Task: estimate the r2SCAN result for Zr2As2O (#12).
Answer: D(E) averaged from about 0.2 eV below to about 0.2 eV above EF 0.159 states/eV per atom

Q: What does r2SCAN+SOC give for OsB (#71)?
A: The D(E) averaged from about 0.2 eV below to about 0.2 eV above EF is 0.226 states/eV per atom and the average Fermi velocity is 7.829 10⁵ m/s.

Q: What does r2SCAN give for MgZnTe2 (R3m)?
A: The atomic volume is 31 Å³/atom.

Q: What does DSH give for InGaSSe2 (#9)?
A: The calculated band-gap energy is 3.2 eV.

Task: estimate the HSE06 result for Sr6Ir3Zn2Cd (Cm).
Answer: D(E) averaged from about 0.4 eV below to about 0.4 eV above EF 0.513 states/eV per atom and formation energy referenced to the R3m phases of Sr2IrZn and Sr2IrCd 0.017 meV per atom

Q: What does rev-vdW-DF2 give for SrMg3Ag2 (#191)?
A: The D(E) averaged from about 0.2 eV below to about 0.2 eV above EF is 0.526 states/eV per atom.

Task: estimate the r2SCAN result for LiC2HO2 (#2) (+1.5% uniaxial deformation along [100]).
Answer: atomic volume 10 Å³/atom
In the lab, unstrained LiC2HO2 (P-1) shows a volume of 9.79 Å³/atom (120 K, diffraction).

Q: What does SevenNet-0 (machine-learned potential) give for ZrInSe (#129)?
A: The lowest Γ-point phonon frequency excluding acoustic modes (imaginary reported as negative) is 55.64 1/cm.